ZrFeCo(031) slab in Imma
functional: r²SCAN
specific surface energy: 2.41 J m-2

AgZn₂InTe₄ in I4̄2m
functional: a fit to the RPA's screening (on r2SCAN's bands)
inverse screening length μ: 1.15 Å⁻¹

Gd₃In₅O₁₂ in Ia3̄d, ion: O, by: vacancy, directions: 3
functional: BEEF-vdW (on a learned potential's structures, which DFT didn't relax again where its forces were small, with any size correction from that potential's own relaxations)
remark: here with no correction for the supercell's size
3D O vacancy migration barrier: 0.55 eV

Ag₂HgSiSeS₃ in Cm, Si_Se center
functional: r2SCAN, against HSE06's band edges
donor energy level below the bottom of the conduction band: 1.00 eV
acceptor ionization energy: 1.33 eV
deepest defect transition level, from the nearer of the VBM and CBM: 0.34 eV

ScMg₂Pt(311) slab in Fm3̄m
functional: r²SCAN
specific surface energy: 0.73 J m-2

RbNaZnP₂O₇ in P2₁/c
functional: r²SCAN
bulk modulus K: 42 GPa

AgVF6 in C2/m
functional: HSE06
calculated band gap Eg: 2.17 eV

La8Ag7CuO16 in P-1
functional: r2SCANh
volume: 19.2 Å³ per atom

Ga₇Al₈GeSb₁₆ in P1
functional: HSEsol
calculated band gap Eg: 0.00 eV

Bi7Ge8NbTe20 in Cm
functional: r2SCAN+rVV10
volume: 30.9 Å³ per atom

Sc23InAl40O96 in C222
functional: HSE06
calculated band gap Eg: 5.84 eV

Ti₂VO₆ in P4₂/mnm
functional: r2SCAN+U+rVV10
density: 4.40 g/cm3
formation energy ΔEcp relative to the most competing phases: 19 meV atom⁻¹

L12 Pt₃Ag(221) slab
functional: r2SCAN+rVV10
specific surface energy: 1.99 J m-2

Sc2HfN3 in P-3m1, (10-12) surface
functional: the study of adsorption in HSE06+D4 (starting from r2SCAN's structures)
HSE06+D4 adsorption energy of hydrogen: -0.36 eV
HSE06+D4 adsorption energy of nitrogen: 0.48 eV
ΔE_H* − ΔE_N* at the HSE06-D4 level: -0.84 eV

ordered Cd₀.₈Zn₀.₂Te in R3m
functional: r2SCAN+rVV10
density: 5.75 g/cm3
formation energy ΔEcp relative to the most competing phases: 13 meV atom⁻¹
E_coh: 2.44 eV/atom

olivine-type Cd2GeO4 in Pnma
functional: HSE06
calculated band gap Eg: 2.81 eV
observed: band gap = 3.15 eV (powder, photoelectrolysis spectra)

NaInTe₂ in I4/mcm
functional: r²SCAN
net magnetization: 0.00 μ_B/atom

ScRuP(112) slab in Pnma
functional: r²SCAN
specific surface energy: 1.74 J m-2

ThWSi₂(210) slab in Pnma
functional: r2SCAN+rVV10
specific surface energy: 1.76 J m-2

Sc2Mn3Ir in C2/m, (021) surface
functional: r²SCAN
workfunction: 3.89 eV

Li2MnI6 in R-3
functional: r2SCAN+rVV10
interlayer sliding barrier: 1.52 meV/Å²
energy barrier for interlayer sliding at the more resistant gap if two exist: 1.52 meV/Å²

BaGe₂O₅ in Cmce, Agᵢ center
functional: r2SCAN, against HSE06's band edges
donor energy level below the bottom of the conduction band: 0.36 eV
deepest defect transition level, from the nearer of the VBM and CBM: 1.52 eV
acceptor ionization energy: 3.55 eV

ordered Cd₀.₂Zn₀.₈O in I4̄m2
functional: DD-RSH-CAM with spin-orbit coupling
calculated band gap Eg: 2.90 eV

Ta₂Si(310) slab in I4/mcm
functional: r²SCAN
specific surface energy: 3.08 J m-2

HfOS in P2₁3
functional: r2SCAN+D4
formation energy per atom: -2.85 eV/atom

CuMnTe₄ in P2/m
functional: r2SCAN+rVV10
remark: the magnetic order is undecided
net magnetization: 0.63 μ_B/atom

BaNd₂S₄ in Pnma
functional: HSE06
remark: 4f levels left out
calculated minimum vertical gap between the valence and conduction bands: 2.58 eV
calculated band gap including spin-orbit coupling: 2.57 eV

B1 ZnO, Hᵢ center
functional: r2SCAN, against HSE06's band edges
formation energy of interstitial H⁺ with the Fermi level at the valence band maximum: -0.49 eV

ZnMoN2 in P63mc, (10-13) surface
functional: r2SCAN+rVV10
specific surface energy: 2.53 J m-2

CsDyBeTe₃ in Cmcm
functional: HSE06
formation energy per atom: -1.22 eV/atom

K₂SnSe₃ in P1̄
functional: r2SCAN+rVV10
density: 3.68 g/cm3
formation energy ΔEcp relative to the most competing phases: 7 meV atom⁻¹
E_coh: 3.27 eV/atom
observed: density = 3.53 g/cm³ (triclinic, single crystal, calculated from X-ray cell)

Cd4Al6O12Te in I-43m
functional: HSE06
calculated minimum vertical gap between the valence and conduction bands: 3.89 eV
calculated band gap including spin-orbit coupling: 3.72 eV